{"compound": "LaY4P5(100) surface", "space_group": "Immm", "system": "8.0 Å thick", "method": "EV93", "ionisation energy [eV]": 3.35}
{"compound": "Cr23C6", "space_group": "Fm-3m", "method": "HSE03", "density of states within about 0.4 eV of the Fermi energy [states/eV per atom]": 0.562}
{"compound": "AlGeTe3", "system": "freestanding sheet", "method": "LDA", "vacuum work function [eV]": 5.22}
{"compound": "HfTiGe", "space_group": "P4/nmm", "system": "Hf-site Nb, site fraction 1/8", "method": "r2SCAN", "unit-cell edge length a [angstrom]": 3.774, "c lattice constant [angstrom]": 7.359, "average distance from the impurity site to the 5 nearest atoms [angstrom]": 2.747, "relative change in volume per atom [%]": -1.021}
{"compound": "SrHfP2(11-20) surface", "space_group": "R3m", "system": "11.5 Å thick", "method": "HSE06", "theoretical VBM–CBM gap [eV]": 0.41}
{"compound": "SrBiO2Cl(010) surface", "space_group": "P2_1/m", "system": "6.3 Å thick", "method": "HSEsol", "theoretical VBM–CBM gap [eV]": 4.36, "lab value": "bulk SrBiO2Cl (Cmcm): band gap 3.5 eV (powder)"}
{"compound": "CaSnO3", "space_group": "R-3", "system": "Ga substituting for Sn, 1 in 8", "method": "LC-ωPBE", "remark": "doubtful: the run may have ended in a false, metastable or unconverged electronic or spin state", "theoretical widest DOS gap near the Fermi level E_F [eV]": 6.201, "theoretical energy of the lowest unoccupied state relative to the highest occupied state [eV]": 0.000, "maximum atom-resolved spin moment [Bohr magnetons]": 0.259, "lab value": "undoped CaSnO3 (R-3): band gap 4.4 eV (powder, optical absorption)"}
{"compound": "FrZnAs", "space_group": "P6_3/mmc", "system": "neutral Li interstitial defect, 24-atom supercell, referenced to the pure elements", "method": "HSE06", "remark": "doubtful: it includes the strain energy of another functional's geometry", "formation enthalpy [eV]": 1.55}
{"compound": "Ta2AgCuAl2", "space_group": "Pm", "system": "Ta-site Sc (next to 2 Ag, 7 Al, 3 Cu and 4 Ta), site fraction 1/12", "method": "HISS", "density of states within about 0.4 eV of the Fermi energy [states/eV per atom]": 0.432}
{"compound": "Zr3AlO", "space_group": "Cmcm", "method": "WC", "density of states within about 0.4 eV of the Fermi energy [states/eV per atom]": 0.630}
{"compound": "La6CSb2", "system": "(111) film, about 12 Å thick (on the ordered crystal's own axes), with Gd for the outermost La", "method": "PBEsol", "vacuum work function [eV]": 3.40}
{"compound": "MgZn5S3Se3", "space_group": "Cm", "method": "r2SCAN0", "theoretical widest DOS gap near the Fermi level E_F [eV]": 3.969, "theoretical energy of the lowest unoccupied state relative to the highest occupied state [eV]": 3.969}
{"compound": "LaNiCu2(001) surface", "space_group": "P-1", "system": "12.0 Å thick", "method": "r2SCAN", "surface energy γ [J/m²]": 1.21}
{"compound": "Hf2Nb3C2N3", "space_group": "C2/m", "method": "optB88-vdW", "remark": "doubtful: it includes the strain energy of another functional's geometry", "formation energy per atom [eV atom⁻¹]": -1.29}
{"compound": "ordered VMoSi3.5Ge0.5", "space_group": "Cm", "method": "BEEF-vdW", "formation energy per atom [eV atom⁻¹]": -0.38}
{"compound": "Tl2ReCl6(111) surface", "space_group": "Fm-3m", "system": "22.5 Å thick", "method": "PBEsol", "remark": "not the ground state", "electron affinity χ [eV]": 4.93}